Simulation summary

Crystal & Space group & Case & Method & Result & expt. \\
\hline
CdHgS2 & P3m1 & -1% uniaxial strain along [11-20] & DFT (PBEsol) & unit cell dimension a 4.152 Å; c lattice constant 13.55 Å; density ρ 6.238 g/cm^3; mean nearest-neighbour distance 2.533 Å; minimum distance from S to its nearest neighbors 2.526 Å; maximum distance from S to its first-shell neighbors 2.549 Å & - \\
NbW6MoPt4 & Pm & +2% biaxial strain in the (010) plane & DFT (PBEsol) & unit cell dimension a 4.835 Å; unit cell dimension b 4.407 Å; c lattice constant 8.981 Å; density ρ 17.98 g/cm^3; mean nearest-neighbour distance 2.699 Å; minimum distance from Pt to its nearest neighbors 2.672 Å & - \\
MgBiSbSe4 & C2/m & - & DFT (PBE) & unit cell dimension a 13.47 Å; unit cell dimension b 4.071 Å; c lattice constant 15.90 Å; density ρ 5.637 g/cm^3; mean nearest-neighbour distance 2.707 Å; conventional unit cell angle β 115.0 ° & - \\
Ti2ZrNbGe2Si6 & C222 & +1.6% biaxial strain in the (010) plane & DFT (PBEsol) & unit cell dimension a 4.976 Å; unit cell dimension b 8.647 Å; c lattice constant 8.561 Å; density ρ 5.351 g/cm^3; mean nearest-neighbour distance 2.584 Å; minimum distance from Nb to its nearest neighbors 2.604 Å & - \\
W4Mo & Fmmm & -0.5% biaxial strain in the (100) plane & DFT (PBE) & unit cell dimension a 3.192 Å; unit cell dimension b 4.478 Å; c lattice constant 22.39 Å; density ρ 17.25 g/cm^3; mean nearest-neighbour distance 2.746 Å; minimum distance from W to its nearest neighbors 2.744 Å & - \\
In5Ga3Se5S3 & Pm & +1% biaxial strain in the (001) plane & r2SCAN+D3(BJ) & unit cell dimension a 6.778 Å; unit cell dimension b 3.887 Å; c lattice constant 16.30 Å; density ρ 4.929 g/cm^3; mean nearest-neighbour distance 2.499 Å; minimum distance from Ga to its nearest neighbors 2.354 Å & - \\
cubic CaVO3 & Pm-3m & at 2.5 GPa & DFT (PBEsol) & unit cell dimension a 3.737 Å; density ρ 4.424 g/cm^3; mean nearest-neighbour distance 2.023 Å; average V-site bond length (6 nearest neighbors) 1.868 Å & CaVO3 (cubic perovskite, Pm-3m) at ambient pressure: a = 3.76 Å; CaVO3 (perovskite type, Pnma) at ambient pressure: density = 4.291 g/cm³ (X-ray cell volume) \\
YLuTa2O8 & C2 & - & DFT (r2SCAN) & unit cell dimension a 6.967 Å; unit cell dimension b 10.91 Å; c lattice constant 5.053 Å; density ρ 8.616 g/cm^3; mean nearest-neighbour distance 1.962 Å; conventional unit cell angle β 130.8 ° & - \\
Mn3Co6Ga2Si & I4/mmm & -0.5% biaxial strain in the (001) plane & DFT (PBEsol) & unit cell dimension a 3.937 Å; c lattice constant 17.00 Å; density ρ 8.648 g/cm^3; mean nearest-neighbour distance 2.408 Å; minimum distance from Ga to its nearest neighbors 2.436 Å; maximum distance from Ga to its first-shell neighbors 2.454 Å & - \\
BaSnS2 & P21/c & +2% biaxial strain in the (010) plane & DFT-LDA & unit cell dimension a 6.114 Å; unit cell dimension b 11.73 Å; c lattice constant 6.267 Å; density ρ 4.774 g/cm^3; mean nearest-neighbour distance 2.666 Å; minimum distance from S to its nearest neighbors 2.518 Å & BaSnS2 (monoclinic, P21/c): a = 6.092, b = 12.162, c = 6.246 Å (P21/c setting, powder XRD, on the paper's own axes); unstrained BaSnS2 (monoclinic, P21/c): density = 4.65 g/cm³ (calculated from X-ray cell) \\
CdSiO3 & C2/m & -3% biaxial strain in the (100) plane & DFT (PBE) & unit cell dimension a 15.53 Å; unit cell dimension b 2.905 Å; c lattice constant 5.890 Å; density ρ 4.717 g/cm^3; mean nearest-neighbour distance 1.749 Å; minimum distance from Cd to its nearest neighbors 2.171 Å & unstrained CdSiO3 (rhombic): density = 4.93 g/cm³ \\
Ge5SnSiC5 & Pm & - & DFT (PBEsol) & unit cell dimension a 6.157 Å; unit cell dimension b 3.250 Å; c lattice constant 8.335 Å; density ρ 5.678 g/cm^3; mean nearest-neighbour distance 1.930 Å; conventional unit cell angle β 91.66 ° & - \\